Calculated properties

With MPB, on r²SCAN with the gap of HSE06, we obtain for K2CuAs (Cmcm) a minimum waveguide pitch (two guides, λ = 1550 nm) of 1494 nm.

With r²SCAN, we obtain for Rh2SnSi (Pmmn) a volume per atom of 16 Å³ per atom.

Calculations on Ga7Te10 (R32) with r²SCAN yield an interband spacing to the next-higher band at the electron band edge of 0.10 eV, a smallest energy separation to the next band among states near the valence band maximum of 0.05 eV, an effective hole mass m_h* along the direction of smallest mass of 2.16 m_0, a m_h* along the heaviest direction of 4.93 m_0, an energy separation between the VBM and the opposite-spin valence band edge of 0.00 eV and a VB1–VB2 splitting at the VBM of 0.30 eV.

Calculations on a (311)-oriented Cd6GeO8 surface (Fm-3m) with r²SCAN (remark: may be polar) yield a surface energy γ of 1.2 J/m2.

With G0W0 from r²SCAN, we obtain for Y3InC (Pm-3m) a hot-electron lifetime at 2 eV (G0W0) of 8.4 fs, a mean free path for inelastic scattering of 2 eV electrons at the G0W0 level of 1.9 nm, a mean free path for inelastic scattering of 5 eV electrons at the G0W0 level of 0.6 nm, a G0W0 hole lifetime at 2 eV of 4.4 fs and a G0W0 hole inelastic mean free path at 2 eV of 2.5 nm.

With an optimally tuned hybrid with spin-orbit coupling, we obtain for RbAlO2 (Fd-3m) a computed VBM–CBM gap of 6.8 eV.

Calculations on Ti6Sn2O (I4/mmm) (nonmagnetic calculation) with r²SCAN yield a formation energy from the elements of -0.9 eV/atom.

With r²SCAN, we obtain for Ca5Si2N6 (C2/m) a theoretical density of 3.08 g/cm^3, a signed distance to the hull of all other phases (positive above) of -30 meV per atom and an E_coh of 5.08 eV/atom.

Calculations on the (101) surface of HgSnAs2 (I-42d) with r²SCAN+rVV10 yield a surface energy γ of 0.5 J/m2.

Calculations on Na2Mg2(SO4)3 (C2/c) with a photodiode's simulation (drift-diffusion, with HSE06's gap and AMSET on r²SCAN's bands) (remark: for evenly absorbed light, since the calculation absorbs none) yield a photodiode 3 dB bandwidth of 0.93 GHz and a saturation photocurrent per unit area of 272.5 A/cm².

Calculations on the (11-22) surface of AlB2-type VB2 (P6/mmm) with r²SCAN yield a work function φ of 4.7 eV. Experimentally, VB2 (P6/mmm) has a work function of 3.88 eV (probably effective work function, thermionic emission).

With r²SCAN+rVV10, we obtain for PdPt4Sb2 (I4/mcm) an ω_p,a of 2.90 eV, a plasma frequency for light polarized along b of 2.90 eV, an intraband plasma frequency for c-axis polarisation of 4.22 eV and a maximum plasma frequency over all directions of 4.22 eV.

Calculations on CuNiS2 (Cmc21) with r²SCAN+rVV10 yield a largest local moment of 0.42 μ_B, a magnetization of 0.00 T, a modulus of the electron spin polarization P(E_F) of 0.00 % and an energy of the lowest non-ferromagnetic order relative to the ferromagnetic state of -10 meV per magnetic atom.

Calculations on cubic nickelous oxide with r²SCAN+rVV10 yield a volume per atom of 9 Å³ per atom. As measured, NiO (Fm-3m) has a volume of 9.11 Å³/atom (diffraction).

Calculations on Al2SnTe (I-42d) with phonons at Γ and the response to a field (r²SCAN) yield a total (electronic + ionic) dielectric constant passed to AMSET of 13.5 and an effective polar optical phonon energy ħω_po of 30 meV.

Calculations on a (001)-oriented Ti2NbSb surface (P4/mmm) with GGA-PBEsol yield a surface energy γ of 1.5 J/m2.

Calculations on Hg2BeTe3 (Cc) with HSE yield a computed VBM–CBM gap of 1.1 eV.

Calculations on MnNiSn (F-43m) with r²SCAN yield a K_0 of 102 GPa.

With r²SCAN, we obtain for Co2CuGe2 (Pmma) a principal plasma energy ratio ħω_p,mid/ħω_p,max of 0.64, a flat-surface solar absorptance of 47 %, a light transmittance τ_v of a layer of thickness 200 nm under daylight illumination of 0.00 %, a negative of the ratio of the real to the imaginary part of the permittivity at 555 nm of 0.00, a reflectance at 555 nm of 42 % and a polarised reflectance contrast ΔR at 555 nm of 4 points.

With r²SCAN+D4, we obtain for dehydroxylated pyrophyllite (Al2Si4O11) a theoretical density of 2.61 g/cm^3 and a signed distance to the hull of all other phases (positive above) of 52 meV per atom.

Calculations on CuGeSiP3 (Cm) with r²SCAN+rVV10 yield a shear modulus of 60 GPa and a Young's modulus E of 150 GPa.

With Boltzmann equation in r²SCAN, with Ta's mass set to 121.8, we obtain for MgTa2O6 (P42/mnm) (temperature: 300, mass of: Ta, mass: 121.8) a r2SCAN Boltzmann-transport lattice thermal conductivity κ_lat at 300 K, averaged over x, y and z, with the mass of one element artificially changed of 6.76 W/(m K), a r2SCAN Boltzmann-transport lattice thermal conductivity κ_l along the best-conducting direction at 300 K after mass substitution on one element of 6.85 W/(m K), a κ_lat along the lowest-conductivity axis (T = 300 K, BTE, r²SCAN, mass of one atomic species changed) of 6.56 W/(m K), a ratio of κ_ph along the most conductive direction to that along the least conductive at 300 K with one element assigned a different mass (Boltzmann transport, r²SCAN meta-GGA) of 1.04, a mean phonon thermal conductivity of the isotopically pure crystal at 300 K from the Boltzmann transport equation in r2SCAN, with the mass of one element altered of 6.78 W/(m K) and a mean phonon Γ/ω at 300 K (r2SCAN BTE, atomic mass of one species altered) of 3.17 %.

With r²SCAN+rVV10, we obtain for a (100)-oriented Cs4Sb2O5 surface (Cm) a surface energy γ of 0.3 J/m2.

Calculations on Ga4SnSb2Te (I-4) with r²SCAN, on the structure from HSEsol yield an ε_∞ (r2SCAN) of 15.42.

With first-order quasi-harmonic phonons in HSE06 (with r²SCAN's k-mesh correction), we obtain for ZnAl2GeN4 (Pmn21) a HSE06 equilibrium volume at 300 K with phonon contributions of 10.96 Å³ per atom and a fraction of the positive contribution to thermal expansion canceled by modes with negative Grüneisen parameters at 300 K (HSE06) of 0.00 %.

Calculations on gadolinium titanium tantalate (GdTiTaO6) (P312) with r²SCAN (remark: the magnetic order is undecided) yield a largest local moment of 6.88 μ_B, a magnetization of 0.71 T and an energy of the lowest non-ferromagnetic order relative to the ferromagnetic state of 0.0 meV per magnetic atom.

With HSE, we obtain for LuTiTaO6 (P21/c) (temperature: 300) a maximum directional lattice thermal conductivity κ_lat at T = 300 K (BTE with HSE06 force constants) of 4.01 W/(m K), an isotropic average of κ_l at 300 K in the absence of isotopic disorder (HSE06 Boltzmann transport calculation) of 3.03 W/(m K), a four-phonon scattering rate normalized to the total rate for heat-carrying phonons at 300 K (BTE at the HSE06 level) of 8.1 %, a phonon mean free path at 50% cumulative lattice thermal conductivity at 300 K (BTE, HSE06) of 22.1 nm, a HSE06 lattice thermal conductivity in the a direction at 300 K from the phonon BTE of 4.01 W/(m K) and a phononic thermal conductivity κ_ph parallel to the crystallographic b axis at 300 K from the BTE at the HSE06 level of 2.68 W/(m K).

Calculations on BaCu3O4 (Cmmm) with r²SCAN yield a largest local moment of 0.57 μ_B and a magnetization of 0.00 T.

With phonons at Γ and the response to a field (r²SCAN+rVV10), we obtain for defect chalcopyrite zinc indium selenide a total (electronic + ionic) dielectric constant passed to AMSET of 10.2 and an effective polar optical phonon energy ħω_po of 25 meV.

Calculations on niobium indium carbide MAX phase (P63/mmc) with G0W0 from r²SCAN yield a hot-electron lifetime at 2 eV (G0W0) of 6.4 fs, a mean free path for inelastic scattering of 2 eV electrons at the G0W0 level of 2.2 nm, a mean free path for inelastic scattering of 5 eV electrons at the G0W0 level of 0.8 nm, a G0W0 hole lifetime at 2 eV of 8.6 fs and a G0W0 hole inelastic mean free path at 2 eV of 2.9 nm.

With HSE, we obtain for Y2GeP (C2/m) a net magnetic moment μ of 0.0 μ_B/atom.

With r²SCAN+rVV10, we obtain for Sb4Se3S3 (P21/m) a K_0 of 27 GPa.